{"formula": "RaSr2Se3", "sg": "P-3m1", "xc": "r²SCAN", "a-axis lattice constant [Å]": 4.563, "c [Å]": 11.24, "density ρ [g cm⁻³]": 5.228, "average nearest-neighbor distance [Å]": 3.203, "minimum distance from Se to its nearest neighbors [Å]": 3.171, "longest Se–X distance (X = first-shell neighbor) [Å]": 3.360}
{"formula": "Rh4Ni", "sg": "I4/m", "case": "at a pressure of 2.5 GPa", "xc": "r²SCAN", "a-axis lattice constant [Å]": 5.908, "c [Å]": 3.730, "density ρ [g cm⁻³]": 12.00, "average nearest-neighbor distance [Å]": 2.623, "minimum distance from Ni to its nearest neighbors [Å]": 2.634, "longest Ni–X distance (X = first-shell neighbor) [Å]": 2.639}
{"formula": "LaMgNi2Ga2", "sg": "P-3m1", "case": "at a pressure of 9 GPa", "xc": "r²SCAN", "a-axis lattice constant [Å]": 4.099, "c [Å]": 6.818, "density ρ [g cm⁻³]": 7.030, "average nearest-neighbor distance [Å]": 2.547, "minimum distance from Ga to its nearest neighbors [Å]": 2.407, "longest Ga–X distance (X = first-shell neighbor) [Å]": 2.421}
{"formula": "In4NP3", "sg": "Cm", "xc": "r²SCAN", "a-axis lattice constant [Å]": 13.32, "b [Å]": 4.014, "c [Å]": 6.958, "density ρ [g cm⁻³]": 5.138, "average nearest-neighbor distance [Å]": 2.363, "conventional-cell β [deg]": 100.5}
{"formula": "Sc6As3TeSe2", "sg": "C2/m", "xc": "r²SCAN", "a-axis lattice constant [Å]": 6.770, "b [Å]": 11.72, "c [Å]": 6.841, "density ρ [g cm⁻³]": 5.057, "average nearest-neighbor distance [Å]": 2.700, "conventional-cell β [deg]": 109.3}
{"formula": "LaAgSi", "sg": "I41md", "xc": "r²SCAN", "a-axis lattice constant [Å]": 4.323, "c [Å]": 15.31, "density ρ [g cm⁻³]": 6.379, "average nearest-neighbor distance [Å]": 2.775, "minimum distance from La to its nearest neighbors [Å]": 3.301, "longest La–X distance (X = first-shell neighbor) [Å]": 3.368}
{"formula": "Cs3H2F", "sg": "Immm", "case": "at a pressure of 1.5 GPa", "xc": "r²SCAN", "a-axis lattice constant [Å]": 4.259, "b [Å]": 6.036, "c [Å]": 12.86, "density ρ [g cm⁻³]": 4.215, "average nearest-neighbor distance [Å]": 2.991, "mean distance d_avg of the 6 nearest atoms from the Cs site [Å]": 3.021}
{"formula": "Sc2O2Se", "sg": "P-3m1", "case": "-1% uniaxial strain along [0001]", "xc": "r²SCAN", "a-axis lattice constant [Å]": 3.599, "c [Å]": 6.398, "density ρ [g cm⁻³]": 4.647, "average nearest-neighbor distance [Å]": 2.256, "minimum distance from O to its nearest neighbors [Å]": 2.118, "longest O–X distance (X = first-shell neighbor) [Å]": 2.138}
{"formula": "CdMg3SeTe3", "sg": "R3m", "case": "at a pressure of 2 GPa", "xc": "r²SCAN", "a-axis lattice constant [Å]": 4.443, "c [Å]": 43.44, "density ρ [g cm⁻³]": 4.340, "average nearest-neighbor distance [Å]": 2.680, "mean distance d_avg of the 4 nearest atoms from the Mg site [Å]": 2.724}
{"formula": "hexagonal lithium peroxide", "sg": "P63/mmc", "case": "+0.8% (0001) biaxial strain", "xc": "r²SCAN", "a-axis lattice constant [Å]": 3.130, "c [Å]": 7.575, "density ρ [g cm⁻³]": 2.371, "average nearest-neighbor distance [Å]": 1.792, "minimum distance from O to its nearest neighbors [Å]": 1.538, "longest O–X distance (X = first-shell neighbor) [Å]": 1.538, "expt.": "unstrained LiO (P63/mmc): density 2.31 g/cm³; unstrained LiO (P63/mmc): a = 3.164, c = 7.724 Å (diffraction)"}
{"formula": "thallium hexachloroplatinate (Tl2PtCl6)", "sg": "Fm-3m", "xc": "r²SCAN", "a-axis lattice constant [Å]": 9.825, "density ρ [g cm⁻³]": 5.719, "average nearest-neighbor distance [Å]": 2.585, "expt.": "a = 9.78 Å (K2PtCl6 type (J1_1)), density 5.76 g/cm³ (290 K)"}
{"formula": "In6P4SbAs", "sg": "Cm", "xc": "r²SCAN", "a-axis lattice constant [Å]": 22.21, "b [Å]": 4.276, "c [Å]": 7.410, "density ρ [g cm⁻³]": 5.050, "average nearest-neighbor distance [Å]": 2.585, "conventional-cell β [deg]": 109.4}